Q: What does PET-OMat-S (machine-learned potential) give for ordered Sn₀.₃Si₀.₇ (R3m) (-2.4% biaxial strain in the (0001) plane)?
A: The cell volume per atom is 23.8 Å³/atom.

Task: estimate the GGA-PBEsol result for EuPbSeTe (R3m) (+0.75% biaxial strain in the (0001) plane).
Answer: a 4.450 Å, lattice parameter c 21.61 Å, density 7.603 g/cc, avg. NN distance rNN 3.083 Å, shortest Te–neighbor distance in the first coordination shell 3.200 Å and maximum first-shell bond length around tellurium 3.228 Å

Q: What does HSE06 give for MgZn3S4 (P3m1)?
A: The calculated band gap is 3.59 eV.
Experimentally, Zn0.75Mg0.25S (alloy, P63mc) has a band gap of 3.95 eV (film, 300 K, optical transmission).

Task: estimate the PET-OMat-S (machine-learned potential) result for iron(III) tantalate (FeTaO₄) (C2/m).
Answer: energy difference ΔE with respect to the P21/c phase -28.76 meV per atom

Task: estimate the rev-vdW-DF2 result for β-tin selenide (Cmcm) (+2% biaxial strain in the (010) plane, other dimensions held).
Answer: lowest zone-center optical phonon frequency (negative if imaginary) -62.51 cm^-1

Task: estimate the LAK result for tetragonal zirconia.
Answer: E_f -3.80 eV per atom
Measurements on ZrO2 (phase not stated) find a formation enthalpy of -1090 kJ/mol (298 K).

Q: What does PW91 give for tetragonal rutile tin dioxide (-0.75% uniaxial strain along [100])?
A: The cell volume per atom is 12.6 Å³/atom.
Experimentally, unstrained SnO2 (P42/mnm) has a volume of 11.92 Å³/atom (diffraction).

Task: estimate the LDA result for CaZn₅ intermetallic (P6/mmm).
Answer: cell volume per atom 15.9 Å³/atom

Q: What does GGA-PBEsol give for LiLuO₂ (lithium lutetium oxide) (R3̄m)?
A: The calculated band gap is 4.10 eV.

Task: estimate the GGA-PBEsol result for WCu intermetallic (R3̄m) (-0.75% biaxial strain in the (0001) plane).
Answer: density of states within about 0.2 eV of the Fermi energy 0.593 states/eV per atom, Fermi-surface average of vF 6.006 10⁵ m/s, ΔE vs. the undeformed cell 3.045 meV per atom and mean biaxial stress (tension positive) -4.640 GPa

Task: estimate the GGA-PBE result for AlB₂N₃ (Cm) (+2% uniaxial strain along [001], other dimensions held).
Answer: avg. NN distance rNN 1.557 Å, shortest B–neighbor distance in the first coordination shell 1.490 Å and maximum first-shell bond length around boron 1.505 Å

Task: estimate the LDA result for Na₃SbO₃ (I4̄3m) (remark: doubtful: it includes the strain energy of another functional's geometry).
Answer: E_f -1.76 eV per atom

Q: What does vdW-DF give for wolframite nickel tungstate (no spin)?
A: The energy with respect to the ferromagnetically initialized state is 671.5 meV per Ni atom.

Q: What does GGA-PBE give for half-Heusler NiMnSb (at 20 GPa)?
A: The magnetic moment is 1.31 μB/atom.
In the lab, NiMnSb (C1b, F-43m) at ambient pressure shows a saturation moment per atom of 1.28 μB.

Q: What does GGA-PBE give for RbAlO2 (Fd-3m)?
A: The calculated band gap is 3.51 eV.

Task: estimate the LDA result for CoAuCu₂Sn₄ intermetallic (P3m1) (at 3 GPa).
Answer: density of states within about 0.2 eV of the Fermi energy 0.380 states/eV per atom

Task: estimate the GGA-PBE result for MnFeP₂O₆ (Cm) (remark: doubtful).
Answer: density of states within about 0.2 eV of the Fermi energy 0.133 states/eV per atom, spin polarisation of the electronic states near the Fermi level -45.75 % and highest spin moment of any atom 3.981 μB

Task: estimate the optB88-vdW result for ordered Hf₀.₂₅Ti₀.₂₅Zr₀.₅O₂ (P4̄2m) (-3% uniaxial strain along [001], other dimensions held).
Answer: calculated band gap 3.31 eV

Q: What does GGA-PBEsol give for HfNiSi₂ (hafnium nickel silicide) (P4/mmm) (on the lattice of TiNiSi2)?
A: The calculated band gap is 0.00 eV.

Q: What does revPBE give for B2 TaRu?
A: The density of states within about 0.2 eV of the Fermi energy is 1.567 states/eV per atom and the Fermi-surface average of vF is 3.155 10⁵ m/s.

Task: estimate the GGA-PBE result for B20 nickel monosilicide (+2% biaxial strain in the (001) plane).
Answer: cell volume per atom 11.7 Å³/atom
Measurements on unstrained NiSi (Pnma) find a volume of 12.15 Å³/atom (diffraction).

Task: estimate the r²SCAN result for SnGeTe2 (Pmn21) (at 4 GPa).
Answer: calculated band gap 0.00 eV

Q: What does PBE+U give for RbCu₂CoO₃ (rubidium copper cobalt oxide) (Pnma)?
A: The highest spin moment of any atom is 2.870 μB.

Task: estimate the GGA-PBE result for Y₂CuGa₈ intermetallic (P4/mmm).
Answer: E_f -0.40 eV per atom

Task: estimate the GGA-PBE result for Pb₂TiSnO₆ (lead titanium tin oxide) (Amm2) (+4.5% shear strain between [001] and [010]).
Answer: ΔE vs. the undeformed cell 4.298 meV per atom and shear stress σs 2.315 GPa

Task: estimate the revPBE result for Co₃RuSiGe (Pm).
Answer: magnetic moment 0.18 μB/atom

Q: What does rev-vdW-DF2 give for hexagonal gallium telluride?
A: The a is 4.104 Å, the lattice parameter c is 16.88 Å, the density is 5.325 g/cc, the avg. NN distance rNN is 2.572 Å and the minimum pair distance r_min around Ga sites is 2.450 Å.
Experimentally, it has a = 4.02, c = 16.71 Å (hexagonal, layered). Experimentally, GaTe (monoclinic, C2/m) has a density of 5.44 g/cm³.

Task: estimate the r²SCAN result for vacancy-ordered double perovskite Cs2SnCl6 (Fm-3m) (+2.4% biaxial strain in the (001) plane).
Answer: cell volume per atom 32.8 Å³/atom
In experiments on unstrained Cs2SnCl6 (Fm-3m), the volume is 30.78 Å³/atom (diffraction).

Q: What does MACE-MPA-0+D3(BJ) (machine-learned potential) give for BaPbTi₂O₆ (barium lead titanium oxide) (P4/mmm) (-1% biaxial strain in the (110) plane)?
A: The ΔE vs. the undeformed cell is 2.881 meV per atom and the mean biaxial stress (tension positive) is -3.726 GPa.

Q: What does GW (G₀W₀@PBE) give for ordered Na₀.₅Li₀.₅CuSe (P4mm)?
A: The calculated band gap is 0.86 eV.

Task: estimate the MACE-MPA-0 (machine-learned potential) result for TaGeSi (I4mm).
Answer: E_f -0.28 eV per atom

Q: What does revPBE give for LiZn₂ intermetallic (P6/mmm) (remark: without LO-TO splitting)?
A: The highest-frequency Γ mode without LO–TO splitting is 357 cm^-1.